{"formula": "KPbLaSn2Te5", "sg": "R3m", "case": "temperature: 300", "xc": "derived from AMSET without the carriers' screening of phonons (r²SCAN's bands fitted to HSE06's, with spin-orbit coupling), and from the phonons' Boltzmann equation (r²SCAN+rVV10)", "maximum n-type thermoelectric figure of merit at 600 K (κL scaled from 300 K)": 0.49}
{"formula": "Na₄LiAgAl₂F₁₂", "sg": "R3, #146", "xc": "r²SCAN, of the electrons alone, at long wavelengths", "birefringence": 0.007, "refractive index (RI)": 1.416}
{"formula": "rhombohedral Sb₂Te₃", "measured": "bulk modulus 36.1 GPa (alpha, rhombohedral, powder, equation of state from earlier experiments)", "xc": "r²SCAN+D4", "bulk modulus B0 [GPa]": 28}
{"formula": "Fe₃PdAs₈", "sg": "P2/m, #10", "xc": "r2SCAN", "modulus of rigidity [GPa]": 88, "Young modulus [GPa]": 210}
{"formula": "Ta₄MoReN₄(010) surface", "sg": "Cmmm, #65", "xc": "r2SCAN", "E_surf [J/m^2]": 1.46}
{"formula": "Rh₃VO₇", "sg": "P1̄, #2", "xc": "a learned potential, on a structure that the potential relaxed and DFT didn't", "mean atomic volume of the structure optimised with a machine-learned potential and not with DFT [Å³ per atom]": 10.29, "formation energy from a machine-learning potential on its own relaxed structure without DFT relaxation [eV per atom]": -1.277, "ΔE_MLIP vs. competing phases (MLIP-relaxed, not DFT-relaxed) [meV/atom]": 70}
{"formula": "Li₆C₃Cl₂", "sg": "C2/m, #12", "xc": "PBEsol", "ΔEf [eV per atom]": -0.63}
{"formula": "ordered Hg₀.₅Cd₀.₅AsP", "sg": "P4₁, #76", "case": "temperature: 600, bands: hse06, carriers: electrons, doping: 19", "xc": "AMSET without the carriers' screening of phonons (r²SCAN's bands fitted to HSE06's, with spin-orbit coupling)", "n-type carrier mobility at 600 K computed with AMSET [cm² V⁻¹ s⁻¹]": 198, "AMSET electron mobility along the second-best axis at 600 K [cm² V⁻¹ s⁻¹]": 184, "ratio of POP to total scattering rate for electrons in the pristine crystal at T = 600 K [%]": 95, "polar optical phonon scattering rate of electrons in the pure crystal at 600 K [per ps]": 46.7, "AMSET-calculated mobility at 600 K for an electron concentration of 10¹⁹ cm⁻³ [cm² V⁻¹ s⁻¹]": 145, "AMSET n-type conductivity at 600 K for n = 10¹⁹ cm⁻³ [S/cm]": 232}
{"formula": "TiPt₂Zn", "sg": "Fm3̄m, #225", "xc": "Meep, on r²SCAN", "contrast for dense lines and spaces on the mask [%]": 92.7, "mask-induced best-focus difference between two pitches [nm]": 10.7}
{"formula": "Re₃Mn", "sg": "P6₃/mmc, #194", "xc": "r2SCAN", "maximum magnetic moment on an individual atom [Bohr magnetons]": 2.88, "volume magnetization μ0M [T]": 0.00, "absolute spin polarisation at the Fermi level [%]": 0.00, "energy by which FM order is favored over the best competing order [meV per magnetic atom]": -46}
{"formula": "SrMgZnN₂", "sg": "C2/m, #12", "xc": "r2SCAN", "net spin moment [μB/atom]": 0.00}
{"formula": "TlCuCd₂Sb₂Se₂S₄", "sg": "I4̄2m, #121", "xc": "r2SCAN", "volume [Å³ per atom]": 26.3}
{"formula": "CuB3SeS3", "sg": "Immm", "xc": "r2SCAN", "volume [Å³ per atom]": 14.8}
{"formula": "Pd₅SnGe₂", "sg": "I4/mcm, #140", "xc": "r2SCAN", "bulk modulus B0 [GPa]": 152}
{"formula": "PdSn₂O₆", "sg": "P4₂/mnm, #136", "xc": "r2SCAN", "volume [Å³ per atom]": 11.6}
{"formula": "ordered WTe₀.₅Se₀.₅S", "sg": "Cm, #8", "xc": "r2SCAN", "r2SCAN electronic dielectric constant": 11.83}
{"formula": "IrV₃O₉", "sg": "C2/c, #15", "xc": "r²SCAN+U+rVV10", "theoretical density [g/cm³]": 4.16, "energy relative to competing phases [meV/atom]": 55}
{"formula": "LaNiGe₃", "sg": "I4mm, #107", "xc": "r2SCAN", "volume [Å³ per atom]": 18.8}
{"formula": "Ti₈O₅N₃F₈", "sg": "P4/mmm, #123", "xc": "r²SCAN, from the Fermi surface", "⟨ωp⟩ [eV]": 3.38}
{"formula": "In3GeO6", "sg": "Cmc21", "xc": "r2SCAN", "bulk modulus B0 [GPa]": 143}
{"formula": "cinnabar-type HgTe", "measured": "HgTe (zincblende, F-43m): band gap 0.0 eV (298 K, zero-gap, direct)", "xc": "HSE06", "theoretical band gap [eV]": 0.97}
{"formula": "Rb₃BaBi₄O₁₂", "sg": "P4/mmm, #123", "xc": "r²SCAN+rVV10", "plasma frequency for light polarized along a [eV]": 3.00, "intraband plasma frequency for b-axis polarisation [eV]": 3.00, "c-axis plasma frequency [eV]": 2.56, "ħω_p (largest principal component) [eV]": 3.00}
{"formula": "Pb₂HfO₄", "sg": "P4₂/mbc, #135", "xc": "r²SCANh", "net spin moment [μB/atom]": 0.00}
{"formula": "YAu₈Sc₇S₁₆", "sg": "Pm, #6", "case": "gap: HSE06, wavelength: 589, thickness: 500", "xc": "r²SCAN with independent particles and HSE06's gap", "polarization-dependent absorption edge shift [eV]": 0.31, "absorption coefficient at 589 nm [per μm]": 0.00, "maximum theoretical power conversion efficiency (PCE) of a solar absorber layer 500 nm thick [%]": 8.5, "ion-clamped dielectric constant within the independent-particle approximation (IPA)": 7.66}
{"formula": "LuNiSi3", "sg": "Cmmm", "case": "spin-orbit: if heavy", "xc": "the Boltzmann equation for a metal (on r²SCAN's electron-phonon coupling, with PBEsol's spin-orbit correction)", "phonon contribution to the electrical resistivity at 300 K at the r2SCAN level, with any spin-orbit coupling (SOC) correction included [uOhm cm]": 24.59, "phonon-limited resistivity along the most conductive direction at 300 K [uOhm cm]": 17.00, "ρ_max/ρ_min over crystal directions": 4.27, "electron MFP at 300 K (r²SCAN, incl. SOC correction if any) [nm]": 8.9, "Drude relaxation time at 300 K (r2SCAN, with any spin-orbit correction) [fs]": 10.3, "r2SCAN square-wire resistivity ρ (w = 8 nm, T = 300 K, any SOC correction included) [uOhm cm]": 30.1}
{"formula": "HfTi2O6", "sg": "P42/mnm", "xc": "r2SCAN", "volume [Å³ per atom]": 11.1}
{"formula": "Hf₂Zr₆Ta₂O₂₁(101) surface", "sg": "Ima2, #46", "xc": "r2SCAN", "E_surf [J/m^2]": 1.72}
{"formula": "ordered K₀.₅Na₀.₅Au₂", "sg": "F4̄3m, #216", "xc": "r2SCAN", "optical transmission window width above the lowest-energy plasmon [eV]": 0.00, "energy width of the hyperbolic regime [eV]": 0.00, "CIELAB chroma C*ab": 25, "L* colour parameter": 80, "color coordinate a*": 19, "CIE b*": 17}
{"formula": "Ru₂Ir₂BeSi₂", "sg": "Pnma, #62", "xc": "r2SCAN", "ΔEf [eV per atom]": -0.60}
{"formula": "Ta₄C₃S₂", "sg": "P3m1, #156", "xc": "r2SCAN", "volume [Å³ per atom]": 13.9}
{"formula": "Cu6Be2Si3", "sg": "Ibam", "xc": "r2SCAN", "volume [Å³ per atom]": 11.6}
{"formula": "InHf₆N₄", "sg": "R3̄m, #166", "xc": "PBEsol", "theoretical density [g/cm³]": 13.18, "energy relative to competing phases [meV/atom]": 29, "N(EF) [per eV per atom]": 0.30}